First-principles data

r2SCAN, from the Fermi surface gives LaZnPb [P63/mmc] a mean plasma frequency of 1.04 eV.

r2SCAN, from the Fermi surface predicts that CaNi2B2 [I4/mmm] has a mean plasma frequency of 5.26 eV.

phonons alone in PBEsol, at 300 K predicts that MgPdAg2 [P4/mmm, tetragonal] has a mean free path of electrons at 300 K of 41.6 nm.

HSE06+D3 predicts that BrCl3 [P2_1, monoclinic] has a computed band gap of 3.02 eV.

r²SCAN gives ZnGaON [P3m1, trigonal] a largest longitudinal piezoelectric stress coefficient e of 1.10 C/m², a largest longitudinal piezoelectric strain coefficient d of 5.2 pC/N, a largest longitudinal piezoelectric voltage coefficient g of 55.9 mV m/N, a largest piezoelectric shear coefficient of any cut of 7.3 pC/N, a hydrostatic piezoelectric coefficient of 0.5 pC/N and a largest coupling k² of a plate's longitudinal thickness vibration of 4.4 %.

r²SCAN gives zinc-blende SrO [F-43m] a mean electron mass of 0.41 m_e. When SrO (Fm-3m) is measured, the electron mass is 0.77 m_e (polaron, Hall mobility).

r²SCAN gives NaCaIrH6 [F-43m, cubic] an electronic permittivity by r2SCAN of 3.66.

r²SCAN gives α-BeCl2 a strongest Raman line above 50 cm⁻¹ of 335 cm⁻¹, a scattering efficiency of the strongest Raman line above 50 cm⁻¹ of 57.7 10⁻⁹ per cm and steradian, a scattering efficiency of all the Raman lines above 50 cm⁻¹, longitudinal ones aside of 116.6 10⁻⁹ per cm and steradian, a share of the strongest Raman line in the area of all above 50 cm⁻¹, longitudinal ones aside of 50 % and a highest vibration at Γ, without the longitudinal shift of 692 cm⁻¹.

r²SCAN gives NaLi(BF4)2 [Pmma, orthorhombic] (remark: without LO-TO splitting) a top optical phonon of 1167 cm-1.

r²SCAN gives Mg4GeS5 [I4, tetragonal] an energy above competing phases of 69 meV/atom.

r2SCAN+rVV10 gives HgZnS2 [I-42d] a density of 6.18 g/cm³, an energy above competing phases of 25 meV/atom and a cohesive energy of 2.73 eV/atom.

r²SCAN gives Tl4NbMoS4 [Pm, monoclinic] (wavelength: 633, thickness: 10) a chroma C* of 2, a share of sunlight that a flat surface absorbs of 44 %, a transmittance of daylight through a film 10 nm thick of 42 %, a width of the hyperbolic range of photon energy of 0.75 eV and a contrast of the reflectance between polarisations at 633 nm of 28 points.

r²SCAN predicts that LaCoC2 [Cc, monoclinic] has a volume of 13.5 Å³/atom.

r²SCAN gives LiCaYIr3 [R3m, rhombohedral] (remark: the magnetic order is undecided) a largest atomic moment of 0.31 μB, a magnetisation of 0.09 T, a size of the spin polarisation at Fermi level of 28 % and a lead of parallel spins over the best other order of 2.6 meV per magnetic atom.

r²SCAN predicts that Li3BP2O8 [P-1] has a volume of 10.0 Å³/atom. Experimentally, it has a volume of 9.97 Å³/atom (293 K, diffraction).

GGA-PBEsol predicts that La9Sn3C2 [P-3m1, trigonal] (remark: the magnetic order is undecided) has a largest atomic moment of 0.04 μB, a magnetisation of 0.03 T and a size of the spin polarisation at Fermi level of 2 %.

r2SCAN+rVV10, averaged at 300 K gives YSc2Se3Cl3 [P-1, triclinic] a mean hole mass of 0.65 mₑ.

r²SCAN predicts that NaRaNiGe [Cmcm, orthorhombic] has a mean absorption of a small sphere in water from 700 to 1350 nm of 10.0 μm² per μm³ and a mean absorption of a small sphere in water from 400 to 700 nm of 43.0 μm² per μm³.

GGA-PBEsol gives Zn8BN [P3m1, trigonal] a net moment of 0.00 μB/atom.

GGA-PBEsol gives NiAs-type LaI a rise of pressure for each kelvin at fixed volume and 300 K by PBEsol of 2.31 MPa/K and an adiabatic warming under pressure at 300 K by PBEsol of 10.3 K/GPa.

r2SCAN+rVV10 predicts that KAuS2 [Pmmm, orthorhombic] has a density of 4.93 g/cm³ and a cohesive energy of 3.37 eV/atom.

linear response in PBEsol gives SrAu2Ge2 [I4/mmm, tetragonal] an electron-phonon coupling λ of 0.73.

r2SCAN+rVV10 gives SiOSe [Cmc2_1, orthorhombic] an energy of formation of -1.71 eV/atom.

r2SCAN+rVV10 gives TaHg2In3Se2 [P-6m2, hexagonal] a net moment of 0.00 μB/atom.